Calculated properties

Compound & experimental value & Functional & Volume per atom [Å³/atom] \\
\hline
half-Heusler ZrPdSn & volume 21.05 Å³/atom (diffraction) & GGA-PBEsol & 20.9 \\